Na3POS3 (Cmc21): calculated and measured properties

### Volume
| source | value | notes |
|---|---|---|
| r²SCAN+rVV10 | 19.84 Å³/atom | calculated |
| DFT-r2SCAN | 20.25 Å³/atom | calculated |
| DFT-PBE | 21.05 Å³/atom | calculated |
| lab | 20.36 Å³/atom | diffraction |